Simulation summary

When the (100) surface of TaWMo in Fmm2 (4.8 Å film) is calculated with GGA-PBE, the work function is 3.98 eV. We ran LDA on Ti2GeSiO8 in C2 and found that its formation energy is -2.87 eV per atom. We ran HSE06@PBE on the (100) facet of orthorhombic Cd3SeS2 in No. 44 (film thickness 10.4 Å) and found that its electron affinity is 4.17 eV. When the (11-20) facet of trigonal CdHgS2 in No. 156 (film thickness 8.3 Å) is calculated with rev-vdW-DF2, the ionization energy is 6.11 eV. When the (001) facet of orthorhombic CrB (film thickness 8.7 Å) is calculated with GGA-PBEsol, the magnetic moment is 0.19 μB per atom. We ran GGA-PBEsol on ilmenite-type ZnTiO3 in R-3 and found that its lattice constant a is 5.064 Å, its lattice constant c is 13.83 Å, its density is 5.233 g/cm³, its mean distance to the nearest neighbour is 1.899 Å and its shortest distance between two atoms is 1.870 Å. Experiment gives it a = 5.078, c = 13.924 Å (single crystal, single-crystal X-ray diffraction) and a density of 5.12 g/cm³ (298 K). When OsSbSe in P21/c is calculated with GGA-PBE (remark: doubtful: it includes the strain energy of another functional's geometry), the formation energy is -0.16 eV per atom. When the (010) facet of monoclinic Hf2ZrMoC4 in No. 12 (film thickness 8.1 Å) is calculated with GGA-PBEsol, the work function is 3.26 eV. We ran PW91 on P(N) in a sheet of Y2BNBr2 (1 out of 4) (remark: doubtful: it includes the strain energy of another functional's geometry) and found that its substitution energy is 0.98 eV. We ran r2SCAN+D4 on the (110) facet of CdTe (film thickness 13.9 Å) (remark: doubtful: it includes the strain energy of another functional's geometry) and found that its surface energy is 0.35 J/m². When orthorhombic MoGeSi in No. 31 is calculated with LDA, the lattice constant a is 3.357 Å, the lattice constant b is 6.144 Å, the lattice constant c is 8.400 Å, the density is 7.541 g/cm³, the mean distance to the nearest neighbour is 2.518 Å and the shortest distance between two atoms is 2.457 Å. When Ni3Sn2 in Pnma is calculated with GGA-PBE, the formation energy is -0.25 eV per atom. In experiments on Ni3Sn2 (NiAs type, P63/mmc), the formation enthalpy is -157 kJ/mol (298 K).